[PET-OMat-S+D3(BJ) (machine-learned potential)] Se₃As₂S₁₁ [No. 2]: K_0 = 22 GPa
[DFT (PBEsol)] Pb₂Sn₂CGe₃ [No. 160]: formation energy per atom = 0.53 eV per atom
[DFT-LDA] Si₂GeC [No. 8]: atomic volume = 14.6 Å³/atom
[DFT-LDA] NbTaLi₂O₆ [No. 225], at 2.5 GPa: a-axis lattice constant = 7.783 Å, theoretical density = 5.406 g cm⁻³, ⟨d_NN⟩ = 2.105 Å, ⟨d⟩ from the Li site to its 12 NNs = 2.752 Å
[PET-OMat-S (machine-learned potential)] IrPtSi₂ [No. 31], +1% biaxial strain in the (001) plane: atomic volume = 15.1 Å³/atom
[SevenNet-0 (machine-learned potential)] Zn₂CuO₃ [No. 186]: atomic volume = 12.2 Å³/atom
[r2SCAN meta-GGA] VCdO₃ [No. 62]: net magnetic moment μ = 0.20 μB per atom [lab value: net moment = 0.2 μB/atom (roughly, at 2 K, by SQUID magnetometry, on a polycrystal)]
[DFT (PBEsol)] AlCoZr₆Sb [No. 189]: formation energy per atom = -0.49 eV per atom